DFT results

[HSE06 hybrid DFT] Sc4Al3C6 in P63/mmc: theoretical electronic band gap = 0.00 eV
[r2SCAN meta-GGA] YMn2B6 (yttrium manganese boride) in Immm, (121) face, non-spin-polarized: specific surface energy = 2.09 J/m^2
[r2SCAN meta-GGA] spinel MgO4Rh2: cell volume per atom = 11.2 Å3/atom; vs measured: volume = 11.08 Å³/atom (diffraction)
[r2SCAN meta-GGA] Mn2Al13 in P-1, (1-10) surface: specific surface energy = 1.17 J/m^2
[HSE06 hybrid DFT] AgAuI4 (silver gold iodide) in C2/c: theoretical electronic band gap = 0.73 eV
[r2SCAN+U+rVV10] Fe2(C2O4)(HPO4)2·2H2O in P-1: net magnetic moment μ = 0.00 Bohr magnetons per atom
[r2SCAN meta-GGA] Zr5Al3N (zirconium aluminum nitride) in P6_3/mcm, interstitial H atom (remark: with a doubt in its output): binding energy Eb of one inserted H atom = 0.56 eV
[r2SCAN meta-GGA] Ti5GaSb2 (titanium gallium antimonide) in I4/mcm, (100) face (remark: on (100), with the saddle 1.07 eV below the gas): H2O dissociation barrier starting from the gas-phase molecule at the r2SCAN level = 0.00 eV
[r2SCAN meta-GGA] BiCuTe2 in P3m1: ε∞ (r2SCAN) = 26.71
[r2SCAN meta-GGA] Sc-Ag-Al compound ScAgAl5 in P4/mmm, (001) face: WF = 4.26 eV
[the study of doping limits (r2SCAN+rVV10, against HSE06's band edges)] Ag2Ga2STe3 in C2: n-type doping limit (E_CBM − EF) = 0.569 eV, EF − EV at the p-type doping limit = -0.15 eV
[r2SCAN meta-GGA] platinum digermanide (PtGe2) in Pnnm, dilute-limit Sn incorporation: ΔH_sol(Sn) = 0.12 eV, enthalpy of dissolution per Sn atom at saturation = 0.31 eV, Sn-induced volume change per dopant atom = 7.5 Å3, binding energy of the tin–vacancy complex = 0.28 eV